Computed values

Ni2InSn in Fm-3m, #225 / PBE / average volume per atom: 16 Å^3/atom
SiGe7 in Amm2, #38, +1% uniaxial deformation along [010] / Tersoff (force field) / average volume per atom: 22 Å^3/atom
In2Al3P5 in Imm2, -2% biaxial strain in the (100) plane / PET-OMAD-S+D3(BJ) (machine-learned potential) / average volume per atom: 21 Å^3/atom
FeCo2Pd in Pmm2 / EAM (force field) / average volume per atom: 12 Å^3/atom
Pt2Cu in I4/mcm, #140 / PBEsol / average volume per atom: 14 Å^3/atom
CsMnAs2Te7 in C2, #5 / PBE / average volume per atom: 41 Å^3/atom
HfZrO4 in Cmmm, +1.6% uniaxial strain along [001] / PBEsol / average volume per atom: 13 Å^3/atom
1T-TaS2, +1% uniaxial deformation along [1-100] / r2SCAN+rVV10 / average volume per atom: 20 Å^3/atom [measured: unstrained TaS2 (Fmm2): volume 35.06 Å³/atom (diffraction)]